Calculated properties

ZrCo2Sn (space group I4/mmm) | PBEsol | volume: 14.9 Å³/atom; vs expt.: ZrCo2Sn (Fm-3m): volume = 15.13 Å³/atom (diffraction)
MgHfIrAl (space group F-43m) | PBEsol | volume: 16.1 Å³/atom